DFT-HSE06 run on Na₂IrF₆ in P3̄1m, under 7.5 GPa finished: largest spin moment on one atom = 0.623 μB
DFT-PBEsol run on Mn₃SeO₈ in P2 (remark: not the ground state) finished: largest spin moment on one atom = 2.748 μB
DFT-HSE06 run on Mn₃GaVSe₈ in R3m, +1% (0001) biaxial strain (remark: doubtful) finished: largest spin moment on one atom = 3.548 μB
DFT-PBEsol run on RbCrS2 in C2/c, on the lattice of RbCrSe2 finished: largest spin moment on one atom = 1.507 μB
DFT-r2SCAN run on NaTbSe2 in R-3m finished: largest spin moment on one atom = 5.806 μB
PBEsol+U run on SrBiFeNbO₆ in R3, -2.25% (0001) biaxial strain finished: largest spin moment on one atom = 3.781 μB
DFT-HSE06 run on Sr₂CoO₂Cl₂ in I4/mmm finished: largest spin moment on one atom = 2.694 μB
WC run on GdOH in R-3m, +3% biaxial strain in the (0001) plane finished: largest spin moment on one atom = 6.888 μB
DFT-HSE06 run on NpCuSbO in P4/nmm, +1.8% shear deformation between [110] and [001] finished: largest spin moment on one atom = 3.383 μB
DFT-PBEsol run on CuWO₃F₂ in P2₁/m finished: largest spin moment on one atom = 0.680 μB
MS-PBEl run on KNdO₂ in R3̄m, +1.5% (101̄0) biaxial strain finished: largest spin moment on one atom = 2.649 μB
DFT-HSE06 run on NiV₂S₄ in C2/m, lattice parameters set to NiAl₂S₄ values (remark: doubtful) finished: largest spin moment on one atom = 1.634 μB
DFT-HSE06 run on MgMoF₆ in P6₃/mmc finished: largest spin moment on one atom = 1.723 μB
DFT-HSE06 run on NdSBr in P4/nmm finished: largest spin moment on one atom = 2.857 μB
r²SCAN+rVV10 run on Tl₂MnSiS₄ in I4̄2m, lattice parameters set to Tl₂MnSiSe₄ values finished: largest spin moment on one atom = 4.442 μB
DFT-HSE06 run on SrMnBi₂ in I4̄m2, under 1.5 GPa finished: largest spin moment on one atom = 4.478 μB; vs expt.: SrMnBi2 (I4/mmm) at ambient pressure: ordered moment 3.75 μB (single crystal, for Mn, 10 K, single-crystal neutron diffraction)